We ran PBEsol on chromium gallium carbide MAX phase ([1-100] axis strained uniaxially by -1.5%) and found that its a-axis lattice constant is 2.808 Å, its unit-cell parameter c is 12.45 Å, its density ρ is 7.195 g cm⁻³, its mean nearest-neighbor separation is 2.105 Å, its minimum first-shell distance around C is 1.936 Å and its maximum first-shell C–neighbour separation r_max is 1.949 Å. In experiments on unstrained Cr2GaC (P63/mmc), a = 2.884, c = 12.605 Å (powder XRD) and the density is 6.81 g/cm³ (theoretical density from lattice parameters).